Simulation summary

[PET-OMat-S (machine-learned potential)] SnPN3 (Amm2): heat of formation = 0.0 eV per atom
[r2SCAN+rVV10+SOC] rhombohedral Ti2Zr3N5 (R-3m) (remark: doubtful: it includes the strain energy of another functional's geometry): heat of formation = -2.0 eV per atom
[DFT-LDA] AlN (P-6m2) (remark: doubtful: it includes the strain energy of another functional's geometry): heat of formation = -1.0 eV per atom [lab value: AlN (hexagonal, P63mc): formation enthalpy -318 kJ/mol (298 K)]
[SevenNet-0 (machine-learned potential)] MgSn2O5 (Cmcm): heat of formation = -1.9 eV per atom
[r²SCAN] trigonal V3Co2NiSi3 (P3m1) (remark: doubtful: it includes the strain energy of another functional's geometry): heat of formation = -0.3 eV per atom
[GGA-PBE] V2ZnAl (P4/mmm) (remark: doubtful: it includes the strain energy of another functional's geometry): heat of formation = -0.1 eV per atom
[GGA-PBEsol] Sc2GaAlO6 (P-6m2): heat of formation = -3.1 eV per atom
[optB88-vdW] Pb2GaSbO6 (P4/mmm): heat of formation = -1.6 eV per atom
[SevenNet-0 (machine-learned potential)] HfZr2SiO8 (P-4m2): heat of formation = -2.9 eV per atom
[revPBE] tetragonal LaCu2Si2 (I4/mmm) (remark: doubtful: it includes the strain energy of another functional's geometry): heat of formation = -0.6 eV per atom
[PET-OMat-S (machine-learned potential)] orthorhombic LiMg14Hf (Amm2): heat of formation = 0.1 eV per atom
[rVV10] ScBN2 (P-6m2): heat of formation = 0.2 eV per atom
[rev-vdW-DF2] ZnCuO2 (P4mm): heat of formation = -0.9 eV per atom
[PBE+U] orthorhombic Ni11Zn2O13 (Immm): heat of formation = -1.3 eV per atom
[GGA-PBEsol] zinc-blende ZnSe: heat of formation = -0.7 eV per atom [lab value: formation enthalpy -160 kJ/mol (298 K, thermochemical tables)]
[PET-MAD-S 1.6 (machine-learned potential)] rhombohedral Al3Ga4As7 (R3m): heat of formation = -0.5 eV per atom
[PET-OMat-S (machine-learned potential)] trigonal Ni2In3 (P-3m1): heat of formation = -0.2 eV per atom [lab value: formation enthalpy -104 kJ/mol (at 298 K)]
[PBE+U] Ca2AsVO6 (Cmc21): heat of formation = -2.7 eV per atom
[optB88-vdW] Li2BC2 (I4/mmm) (remark: doubtful: it includes the strain energy of another functional's geometry): heat of formation = 0.6 eV per atom
[GGA-PBE] rhombohedral Pd3Cu3Sn2 (R3m): heat of formation = -0.3 eV per atom
[PBE+D3] trigonal InGaSb2 (P3m1) (remark: doubtful: it includes the strain energy of another functional's geometry): heat of formation = -0.1 eV per atom
[GGA-PBE] MoIrSi (F-43m): heat of formation = -0.3 eV per atom
[GGA-PBEsol] rhombohedral InGa5As6 (R3): heat of formation = -0.3 eV per atom
[MACE-MPA-0 (machine-learned potential)] triclinic PbGeSi2N4O2 (P1): heat of formation = -0.9 eV per atom
[GGA-PBEsol] orthorhombic AuBiNb2O6 (Pmm2): heat of formation = -1.9 eV per atom
[GGA-PBE] CaMnOS (Pmmm): heat of formation = -1.5 eV per atom
[SevenNet-l3i5 (machine-learned potential)] trigonal Ti2NbMoN4 (P3m1): heat of formation = -1.1 eV per atom
[MACE-MPA-0 (machine-learned potential)] orthorhombic BaMgHfZrO6 (Pmmm): heat of formation = -3.0 eV per atom
[GGA-PBEsol] L10 FePd: heat of formation = 0.0 eV per atom
[revPBE] wurtzite SiC, wurtzite-type initial configuration: heat of formation = -0.2 eV per atom [lab value: SiC (β, cubic, F-43m): formation enthalpy -65.3 kJ/mol (298 K)]
[GGA-PBE] cubic Hf3NbN4 (Pm-3m): heat of formation = -1.6 eV per atom
[GGA-PBE] hexagonal TlGaBiI (P6_3mc): heat of formation = -0.1 eV per atom